Ga₂AlN₃ (space group I4̄m2, #119)
functional: MACE-MPA-0 (machine-learned potential)
enthalpy of formation: -0.83 eV per atom

B2 IrAl, 5 GPa
functional: r2SCAN
a-axis length: 2.975 Å
density: 13.82 g cm⁻³
mean nearest-neighbour (NN) spacing: 2.577 Å
shortest center-to-vertex distance in the Al coordination polyhedron: 2.577 Å
longest Al bond length in the first coordination shell: 2.577 Å
volumetric strain: -1.870 %
experiment: IrAl (Pm-3m) at ambient pressure: a = 2.987 Å; IrAl (Pm-3m) at ambient pressure: density 13.709 g/cm³ (X-ray)

ordered InSe₀.₇₅S₀.₂₅ (space group R3m, #160), 1 GPa
functional: r2SCAN+D3(BJ)
mh* (harmonic average over directions): 0.182 m0

Sr₂TiPbO₆ (space group P4/mmm, #123)
functional: PBEsol
enthalpy of formation: -2.45 eV per atom

B20 PtAl (space group P2₁3, #198)
functional: TPSS
density of states within about 0.2 eV of the Fermi energy: 0.220 states/eV per atom

rock-salt TiN (space group Fm-3m), +2.4% biaxial strain in the (111) plane
functional: MEAM (force field)
V/N: 9.8 Å³ per atom
experiment: unstrained TiN (Fm-3m): volume 9.49 Å³/atom (diffraction)

CsKCa₂As₂ (space group Pmmm, #47), at the lattice parameters of CsKCa₂P₂
functional: LDA
density of states within about 0.2 eV of the Fermi energy: 0.308 states/eV per atom

Cd₃SSeTe (space group Imm2, #44), (001) biaxial strain, ε∥ = +2%, ε⊥ = 0
functional: PBE
mean nearest-neighbour (NN) spacing: 2.709 Å
shortest center-to-vertex distance in the Te coordination polyhedron: 2.860 Å
longest Te bond length in the first coordination shell: 2.861 Å

iron palladium (FePd) (space group Pm3̄m, #221), 1.5 GPa
functional: PBEsol
remark: not the ground state
a-axis length: 2.992 Å
density: 10.06 g cm⁻³
mean nearest-neighbour (NN) spacing: 2.591 Å
shortest center-to-vertex distance in the Fe coordination polyhedron: 2.591 Å
longest Fe bond length in the first coordination shell: 2.591 Å
volumetric strain: -0.792 %

Zr₈CN₃ (space group C222, #21), 4 GPa
functional: PBEsol
density of states within about 0.4 eV of the Fermi energy: 0.490 states/eV per atom

ordered In₀.₅Al₀.₅Sb (space group P4̄m2, #115), +1.6% [001] uniaxial strain
functional: PBE+D4
effective mass of electrons: 0.04 m0

wurtzite indium(III) phosphide
functional: PBE
minimum optical phonon frequency ω_min at the Γ point (imaginary modes negative): 52.79 cm⁻¹

GaAlN2 (space group Cm), -1% biaxial strain in the (100) plane
functional: PET-OMat-S (machine-learned potential)
V/N: 11.0 Å³ per atom

wurtzite cuprous chloride (space group P6₃mc, #186)
functional: PBE
remark: doubtful
orientationally averaged electronic relative permittivity εr,∞: 5.322
static refractive index n(0) averaged over directions: 2.307
experiment: CuCl (F-43m): electronic permittivity 3.7, refractive index 1.93 (at 589 nm, 298 K)

Y₃Si₆N₁₁ (space group P4bm, #100), (110) biaxial strain, ε∥ = -2.25%, ε⊥ = 0
functional: PBEsol
mean nearest-neighbour (NN) spacing: 1.799 Å
shortest center-to-vertex distance in the Si coordination polyhedron: 1.650 Å
longest Si bond length in the first coordination shell: 1.736 Å

manganese copper nitride (Mn₃CuN) (space group P4̄m2, #115)
functional: PBEsol
density: 7.624 g cm⁻³
mean nearest-neighbour (NN) spacing: 2.013 Å
a-axis length: 3.779 Å
lattice parameter c: 7.394 Å
mean bond length between the Cu site and its 12 nearest neighbours: 2.653 Å

ordered Sn₀.₄Si₀.₆C (space group P3m1, #156)
functional: PBE
enthalpy of formation: 0.32 eV per atom

FeCo₄Ni (space group P3m1, #156)
functional: r2SCAN
remark: doubtful: it includes the strain energy of another functional's geometry
enthalpy of formation: 0.01 eV per atom

HfZrNiSi4 (space group Cmcm)
functional: PBE
V/N: 15.7 Å³ per atom

IrPt₃Ni₄Si₈ (space group Pm, #6)
functional: SevenNet-0 (machine-learned potential)
minimum optical phonon frequency ω_min at the Γ point (imaginary modes negative): 55.27 cm⁻¹

KLaZr₂O₆ (space group I4̄2m, #121)
functional: PBEsol
mh* (harmonic average over directions): 1.289 m0

Al2Te3, sheet
functional: PBEsol
E_vac − EF: 5.29 eV

rocksalt germanium carbide (space group Fm3̄m, #225)
functional: PBEsol
incompressibility: 187 GPa

CoZnTe₂ (space group R3m, #160), -3% [11̄00] uniaxial strain
functional: PBEsol
magnetic moment per atom: 0.37 Bohr magnetons per atom

CdPbSSe (space group Cm, #8)
functional: PET-OMat-S (machine-learned potential)
enthalpy of formation: -0.51 eV per atom

Nb4BCP2 (space group P-3m1)
functional: PBEsol
V/N: 13.5 Å³ per atom

HfSn₃S₈ (space group R3̄m, #166)
functional: r2SCAN
remark: doubtful: it includes the strain energy of another functional's geometry
enthalpy of formation: -0.79 eV per atom

GaAlBN3 (space group P3m1), at 12 GPa
functional: PBE
V/N: 9.0 Å³ per atom

RhAuPb₄ (space group I422, #97)
functional: PBEsol
V/N: 23.6 Å³ per atom

chromium diselenide (CrSe₂), sheet, uniaxial strain of +4% in the sheet plane, transverse to the shortest primitive vector, no Poisson relaxation
functional: r2SCAN
E_vac − EF: 6.18 eV

In3Sn2 (space group Fmmm), +1.6% biaxial strain in the (001) plane
functional: PBEsol
a-axis length: 4.450 Å
b lattice parameter: 4.856 Å
lattice parameter c: 24.22 Å
density: 7.384 g cm⁻³
mean nearest-neighbour (NN) spacing: 3.280 Å
shortest center-to-vertex distance in the Sn coordination polyhedron: 3.277 Å

Pb₂TiSnO₆ (space group I4mm, #107)
functional: PBEsol
mh* (harmonic average over directions): 0.699 m0